Calculated properties

## ZnFeSn2O6 (P1)
r²SCAN+U results
volumetric mass density: 6.52 g/cm³
E_hull (compound itself excluded from the hull): 42 meV atom⁻¹

## Ta4C2PS2 (P63/mmc)
r²SCAN+rVV10 results
V/N: 14.8 Å3/atom

## Sc2InCl2F5 (I4/mmm)
r²SCAN+rVV10 results
bulk modulus K: 29 GPa

## K3Fe2Cl7F2 (Cm)
r²SCAN+U+rVV10 results
volumetric mass density: 2.74 g/cm³

## RbKTe (P6_3/mmc)
HSE06, on r²SCAN+rVV10's cells results
pressure coefficient dE_g/dp of the HSE06 bandgap: 175 meV per GPa
derivative of the HSE06 energy gap with respect to ln V: -2.73 eV

## Zr4SiP (I422)
r2SCAN results
formation energy: -1.00 eV atom⁻¹

## CrNbF6 (I4/mmm)
r2SCAN results
maximum local magnetic moment: 3.08 μ_B
net magnetization: 0.00 T

## Li2TeO3 (lithium tellurite) (Cc)
r²SCANh results
computed E_g^dir: 4.56 eV
volumetric mass density: 4.20 g/cm³
E_hull (compound itself excluded from the hull): 113 meV atom⁻¹

## Zr2PdIn8 (P4/mmm), no spin
r2SCAN results
formation energy: -0.32 eV atom⁻¹

## AgMg2AlS4 (Pmn2_1)
r2SCAN results
total magnetic moment per atom: 0.00 Bohr magnetons per atom

## K2S2O7 (potassium pyrosulphate) (P1)
r2SCAN results
formation energy: -1.79 eV atom⁻¹
measured: K2S2O7 (C2/c): formation enthalpy = -1986.6 kJ/mol (298 K)

## Be2(CO3)F2 (Cmm2)
DD-r²SCANH results
computed bandgap: 11.65 eV

## Fe3O3N (Ima2)
r2SCAN results
volumetric mass density: 5.24 g/cm³
E_hull (compound itself excluded from the hull): 52 meV atom⁻¹
cohesive energy: 5.11 eV atom⁻¹
electronic density of states at the Fermi level N(E_F): 0.07 per eV per atom

## FrMnF3 (P6_3/mmc)
r²SCAN+U results
computed bandgap: 3.91 eV

## Y4AsP2 (R-3m)
r²SCAN+rVV10 results
V/N: 25.5 Å3/atom

## K2CuVS4 (Fddd)
PBE results
formation energy: -1.02 eV atom⁻¹

## NaAs3O4Cl2 (P1)
r²SCANh results
computed E_g^dir: 4.65 eV
volumetric mass density: 3.09 g/cm³
E_hull (compound itself excluded from the hull): 67 meV atom⁻¹

## AgF4 (P2_1/c)
PBE results
V/N: 16.6 Å3/atom

## NbFeGe (P-62m)
PBE results
formation energy: -0.37 eV atom⁻¹

## MgTe (P42/mnm)
HSE06 results
computed E_g^dir: 3.28 eV
measured: MgTe (F-43m): band gap = 3.5 eV (quoted in the Experimental column of Table 1)

## LiPbH3 (Pm-3m)
r2SCAN results
V/N: 10.8 Å3/atom

## Mn4F11 (P1)
r²SCAN+U results
volumetric mass density: 3.31 g/cm³

## CsAgH2 (P4/mmm)
r2SCAN results
volumetric mass density: 4.16 g/cm³
E_hull (compound itself excluded from the hull): 28 meV atom⁻¹
cohesive energy: 2.16 eV atom⁻¹

## LiY2CuSn2 (P3m1)
r2SCAN results
volumetric mass density: 6.04 g/cm³
E_hull (compound itself excluded from the hull): 19 meV atom⁻¹
cohesive energy: 4.08 eV atom⁻¹
electronic density of states at the Fermi level N(E_F): 0.12 per eV per atom